Task: estimate the HSE result for LaPd4Zn [Cmmm].
Answer: calculated electronic band gap 0.00 eV

Q: What does GGA-PBEsol give for Ta<sub>2</sub>Li [No. 11] (lattice parameters set to Ta<sub>2</sub>Cu values)?
A: The calculated electronic band gap is 0.00 eV.

Task: estimate the HSE result for In2Al2NP3 [C2] (on the lattice of Ga2Al2NP3).
Answer: average nearest-neighbor distance 2.078 Å and In-site bond distance averaged over the first neighbor shell 2.151 Å

Task: estimate the DFT-LDA result for ordered RbSnP<sub>0.5</sub>Sb<sub>0.5</sub> [No. 156].
Answer: calculated smallest direct gap 0.295 eV

Task: estimate the BEEF-vdW result for Be3CdS3Se [R3m].
Answer: calculated electronic band gap 0.86 eV

Task: estimate the bond-order (force field) result for ZnTe [No. 181] ([0001]–[1-100] shear strain: +6.75%) (remark: doubtful: it relaxed to a cell whose proportions differ from the given one's by over 8%).
Answer: lowest zone-centre optic mode frequency (negative when imaginary) 30.42 cm-1

Task: estimate the GGA-PBEsol result for Ba3SrO4 [Pm-3m].
Answer: atomic volume 19.8 Å^3/atom

Task: estimate the r²SCAN result for CeFeGe<sub>3</sub> [No. 107] (-2% axial strain in the [001] direction) (remark: doubtful: the average over energy may be far from the value at the Fermi level itself, and can even change the other way).
Answer: electronic density of states near the Fermi level (within about 0.2 eV) 0.861 states/eV per atom

Q: What does r²SCAN give for PdNi<sub>4</sub> [No. 87]?
A: The net magnetic moment μ is 0.67 μB/atom.

Q: What does r²SCAN give for Li<sub>2</sub>CaSiS<sub>4</sub> [No. 121]?
A: The hole effective mass (harmonic mean over directions) is 0.723 mₑ.

Task: estimate the PET-OMat-S+D3(BJ) (machine-learned potential) result for CdIn<sub>2</sub>GeSb<sub>4</sub> [No. 121].
Answer: elastic constant C<sub>44</sub> 20.09 GPa, highest Γ-point phonon frequency of the simulation cell 208.8 cm-1, Poisson's ratio (Voigt–Reuss–Hill average) 0.346, polycrystalline longitudinal elastic wave velocity v<sub>l</sub> 3.340 km s⁻¹, shear sound speed (polycrystalline) 1.620 km s⁻¹ and Θ<sub>D</sub> (elastic) 168.5 K

Q: What does rVV10 give for Mo<sub>3</sub>S<sub>2</sub>Se<sub>4</sub> [No. 164]?
A: The electronic density of states near the Fermi level (within about 0.2 eV) is 0.449 states/eV per atom.

Q: What does BEEF-vdW give for LiGeAs [No. 166]?
A: The calculated electronic band gap is 0.00 eV.

Q: What does DFT-LDA give for ZrCuGe [No. 129]?
A: The electronic density of states near the Fermi level (within about 0.2 eV) is 0.405 states/eV per atom.

Task: estimate the rev-vdW-DF2 result for SiP [No. 166] (at 3 GPa).
Answer: atomic volume 19.1 Å^3/atom
As measured, SiP (Cmc21) at ambient pressure has a volume of 20.64 Å³/atom (293 K, diffraction).

Task: estimate the r²SCAN result for Mg<sub>6</sub>NiPtPd<sub>4</sub> [No. 139] (uniaxially strained by +1.6% along [001], zero transverse strain).
Answer: average nearest-neighbor distance 2.724 Å, minimum first-shell coordination distance d<sub>min</sub> of Pt 2.704 Å and longest center-to-vertex distance in the Pt coordination polyhedron 3.011 Å

Q: What does PET-OMAD-S (machine-learned potential) give for WN2 [Fd-3m] (+3.6% biaxial strain in the (001) plane)?
A: The atomic volume is 26.2 Å^3/atom.
Measurements on unstrained WN2 (R-3m) find a volume of 13.18 Å³/atom (diffraction).

Q: What does optB88-vdW give for Sr<sub>2</sub>CuO<sub>2</sub>Cl [No. 166]?
A: The formation energy per atom is -2.60 eV atom⁻¹.

Q: What does EAM (force field) give for WPt<sub>2</sub>Cu [No. 47]?
A: The compression modulus is 204 GPa.

Q: What does GGA-PBEsol give for In<sub>4</sub>NPAs<sub>2</sub> [No. 156]?
A: The electronic density of states near the Fermi level (within about 0.2 eV) is 0.105 states/eV per atom, the G<sub>VRH</sub> is 24.99 GPa, the Hill Young's modulus E<sub>H</sub> is 66.60 GPa, the elastic constant C<sub>11</sub> is 96.33 GPa, the elastic constant C<sub>12</sub> is 51.99 GPa and the elastic constant C<sub>13</sub> is 43.45 GPa.

Task: estimate the MACE-MPA-0+D3(BJ) (machine-learned potential) result for ordered Ga<sub>0.5</sub>Al<sub>0.5</sub>BAs<sub>2</sub> [No. 38] (remark: without LO-TO splitting).
Answer: top zone-centre optical mode 418 cm-1

Task: estimate the LDA (VWN) result for YLu3Zr2P6 [Amm2] (+1.5% biaxial strain in the (010) plane).
Answer: electronic density of states near the Fermi level (within about 0.4 eV) 0.284 states/eV per atom

Task: estimate the N12 result for ordered Cs<sub>0.5</sub>K<sub>0.5</sub>InO [No. 8].
Answer: formation energy per atom -0.97 eV atom⁻¹

Task: estimate the LC-ωPBE result for ordered PbSe<sub>0.25</sub>Te<sub>0.75</sub> [No. 123].
Answer: calculated electronic band gap 4.67 eV